Computed values

- CuCrV₃O₁₀ [#12]: PBE+U magnetization M 0.13 μ_B/atom
- NiFe [#187]: DFT (PBEsol) magnetization M 1.54 μ_B/atom; vs experimental value: Fe0.5Ni0.5 (alloy, Fm-3m): saturation moment per atom = 1.69 μB (experimental value quoted from Swartzendruber et al.)
- CuSn₃O₄ [#25], at 4.5 GPa: r2SCAN meta-GGA magnetization M 0.00 μ_B/atom
- Rb₃FeNi₂F₉ [#194]: r2SCAN meta-GGA magnetization M 0.00 μ_B/atom